Computed values

DFT-PBE predicts that AlB2-type TiB2 (P6/mmm) (at 4 GPa) has a density of states within about 0.2 eV of the Fermi energy of 0.129 states/eV per atom.
LAK gives VTaO4 (vanadium tantalum oxide) (I-4m2) (biaxially strained by -1% in the (110) plane) a density of states within about 0.2 eV of the Fermi energy of 0.058 states/eV per atom, a spin polarization near the Fermi level of 99.73 %, a largest atomic spin magnetic moment of 1.881 Bohr magnetons, an energy difference ΔE with respect to the unstrained lattice of 2.144 meV atom⁻¹ and a ⟨σ∥⟩ (tension positive) of -2.530 GPa.
optB88-vdW gives ordered Ba0.5Sr0.5ZrTe3 (P-6m2) a density of states within about 0.2 eV of the Fermi energy of 0.411 states/eV per atom.
DFT-PBEsol predicts that TbCdAs (terbium cadmium arsenide) (P-6m2) (remark: doubtful) has a density of states within about 0.2 eV of the Fermi energy of 2.894 states/eV per atom.
DFT (LDA) gives GaBNAs (P3m1) (at a pressure of 0.5 GPa) a density of states within about 0.2 eV of the Fermi energy of 0.201 states/eV per atom.
DFT (r2SCAN) gives GaAl (C2/m) (+3% biaxial strain in the (001) plane, other dimensions held) (remark: doubtful: the k-mesh, or the interpolation on it, may be too coarse) a density of states within about 0.2 eV of the Fermi energy of 0.363 states/eV per atom.
PW91 gives Hf2P (P-62m) (-1.5% biaxial strain in the (0001) plane) a density of states within about 0.2 eV of the Fermi energy of 0.558 states/eV per atom.
DFT-PBE gives Ag2CuSn intermetallic (Pmm2) (+2% [010] uniaxial strain, lateral dimensions fixed) a density of states within about 0.2 eV of the Fermi energy of 0.278 states/eV per atom, an energy difference ΔE with respect to the unstrained lattice of 2.640 meV atom⁻¹ and a σ_uniaxial (tensile > 0) of 1.947 GPa.
DFT (LDA) predicts that ordered NiGe0.5Si0.5 (Pmm2) has a density of states within about 0.2 eV of the Fermi energy of 0.311 states/eV per atom and an average electron speed at the Fermi level of 5.863 10⁵ m/s.
DFT-PBE gives ZrCd2 intermetallic (Fd-3m) a density of states within about 0.2 eV of the Fermi energy of 1.382 states/eV per atom.
PBE+SOC predicts that GeSn4C (P3m1) has a density of states within about 0.2 eV of the Fermi energy of 0.317 states/eV per atom.
As measured, In (I4/mmm) has a C11 of 44.5 GPa (single crystal, 293 K), a C12 of 40.06 GPa (tetragonal, single crystal, 300 K, adiabatic), a C13 of 41 GPa (tetragonal, In type) and a C33 of 45.15 GPa (tetragonal, single crystal, 300 K, adiabatic). DFT-PBEsol gives In (I4/mmm) a density of states within about 0.2 eV of the Fermi energy of 0.442 states/eV per atom, an average electron speed at the Fermi level of 15.18 10⁵ m/s, a C11 of 53.96 GPa, a C12 of 38.45 GPa, a C13 of 43.09 GPa and a C33 of 48.51 GPa.
In experiments on MnCoGe (hexagonal Ni2In-type, P63/mmc), the ordered moment is 2.4 μB (for Mn, NMR). DFT (LDA) gives MnCoGe (manganese cobalt germanide) (P6_3/mmc) (biaxially strained by -1% in the (0001) plane) a density of states within about 0.2 eV of the Fermi energy of 0.745 states/eV per atom, a spin polarization near the Fermi level of -11.39 % and a largest atomic spin magnetic moment of 2.808 Bohr magnetons.
DFT (r2SCAN) predicts that BaTiTe3 (barium titanium telluride) (P6_3/mmc) (biaxially strained by -1% in the (0001) plane) has a density of states within about 0.2 eV of the Fermi energy of 0.398 states/eV per atom, an energy difference ΔE with respect to the unstrained lattice of 1.512 meV atom⁻¹ and a ⟨σ∥⟩ (tension positive) of -0.733 GPa.
rSCAN predicts that NbFeCoSi (niobium iron cobalt silicide) (F-43m) (+3% axial strain in the [110] direction) has a density of states within about 0.2 eV of the Fermi energy of 0.218 states/eV per atom, an average electron speed at the Fermi level of 2.778 10⁵ m/s, a spin polarization near the Fermi level of 95.99 % and a largest atomic spin magnetic moment of 1.211 Bohr magnetons.
PW91 predicts that a sheet of Zr2Sn2Te3Se5 (on the lattice of Zr2Ti2Te3Se5) has a density of states within about 0.2 eV of the Fermi energy of 0.214 states/eV per atom.